LaAsO4 (space group I41/a) was studied in r2SCAN+D3(BJ)-ATM (remark: without LO-TO splitting), where its highest phonon wavenumber at q = 0 (without LO–TO splitting) equals 834 cm-1.
Within r2SCAN, bct indium metal (+1% strain applied along the [001] axis) is found to have an electronic DOS in a window of about ±0.2 eV centered on the Fermi energy of 0.403 states/eV per atom, a mean carrier speed at the Fermi energy of 16.29 10⁵ m/s, an intraband plasma frequency ωp (isotropic average) of 10.65 eV, a Drude plasma frequency for light polarized in the basal plane of 10.47 eV, a c-axis Drude plasma frequency of 10.99 eV and a bulk resistivity × MFP, directional mean of 7.432 10⁻¹⁶ Ω m². As measured, unstrained In (I4/mmm) has a plasma energy of 10.9 eV (unrestricted Drude plus two-Lorentz fit).
Na2HgF5 (space group No. 123) was studied in HSE06, where its electronic DOS in a window of about ±0.2 eV centered on the Fermi energy equals 0.364 states/eV per atom.
YCuNiP2 (space group No. 119) was studied in r2SCAN, where its volume per atom equals 14.5 Å³/atom.
Within r2SCAN+D3(BJ), Cl (elemental chlorine) (space group No. 14) is found to have an a of 3.883 Å, a b-axis lattice constant of 3.983 Å, a mass per unit volume of 2.156 g/cc, a mean NN distance of 2.014 Å, a β angle of the conventional unit cell of 117.0 ° and a shortest Cl–neighbor distance in the first coordination shell of 2.014 Å. In experiments on Cl2 (solid, Cmce), the density is 2030 kg/m³ (solid at low temperature).
Within HSE06+D3(BJ), Ga4Se3S (space group P63mc) (-1.2% biaxial strain in the (0001) plane) is found to have a volume per atom of 22.5 Å³/atom.
IrCo4 (space group No. 87) was studied in PBEsol, where its enthalpy of formation equals 0.05 eV/atom.
Ta2VCN2 (space group Cm) was studied in PBEsol, where its resistivity ρ at 300 K equals 29.2 μΩ cm.
TiVC2 (space group R-3m) was studied in LDA, where its electronic DOS in a window of about ±0.2 eV centered on the Fermi energy equals 0.393 states/eV per atom, its mean carrier speed at the Fermi energy equals 4.254 10⁵ m/s, its intraband plasma frequency ωp (isotropic average) equals 4.747 eV, its Drude plasma frequency for light polarized in the basal plane equals 4.685 eV, its c-axis Drude plasma frequency equals 4.868 eV and its bulk resistivity × MFP, directional mean equals 10.54 10⁻¹⁶ Ω m².
Within r2SCAN, V2Ru3In (space group No. 123) is found to have an enthalpy of formation of -0.30 eV/atom.
Within PET-OMat-S (machine-learned potential), ScAgAl (space group No. 38) is found to have a highest phonon frequency at q = 0 for the cell used in the calculation of 290.4 cm-1.
Within MACE-MPA-0+D3(BJ) (machine-learned potential), PbLa2SnO6 (space group No. 146) (remark: without LO-TO splitting) is found to have a highest phonon wavenumber at q = 0 (without LO–TO splitting) of 541 cm-1.
Within PBEsol, YCrF6 (space group No. 225) is found to have a volume per atom of 16.7 Å³/atom.
Within r2SCAN, Nb4Ti3Mo2 (space group P-3m1) (on the lattice of Nb4W3Mo2) (remark: doubtful) is found to have a resistivity ρ at 300 K of 59.9 μΩ cm.
Within HSE06+D3, AlCl3 (aluminium trichloride) (space group No. 148) (under an applied pressure of 3 GPa) (remark: without LO-TO splitting) is found to have a highest phonon wavenumber at q = 0 (without LO–TO splitting) of 464 cm-1.
HfSnPtSe6 (space group No. 146) (under an applied pressure of 3 GPa) was studied in r2SCAN+D3(BJ), where its minimum optical phonon frequency ω_min at the Γ point (imaginary modes negative) equals 21.35 cm-1.
Cs4Na4Po3Te (space group No. 107) was studied in PBEsol, where its volume per atom equals 41.0 Å³/atom.
Within HSE06, Cs2ZnH4 (space group No. 139) is found to have a calculated bandgap of 2.50 eV.
Zr2TaRu6Sn3 (space group No. 65) was studied in r2SCAN+SOC, where its enthalpy of formation equals -0.41 eV/atom.
RbSrAs (space group No. 129) was studied in r2SCAN, where its enthalpy of formation equals -0.98 eV/atom.
BaMn2Bi2 (space group No. 139) was studied in r2SCAN, where its calculated direct band gap equals 0.709 eV.
NiAs-type niobium(II) sulfide (space group No. 194) (+2% strain applied along the [1-100] axis) was studied in LDA, where its calculated bandgap equals 0.00 eV.
Ca2Co3Cu (space group No. 166) was studied in MACE-MPA-0 (machine-learned potential), where its enthalpy of formation equals 0.07 eV/atom.
Within r2SCAN, Ca2Sn3Al (space group Cm) (on the lattice of Ca2Ga3Al) is found to have a minimum optical phonon frequency ω_min at the Γ point (imaginary modes negative) of 67.91 cm-1.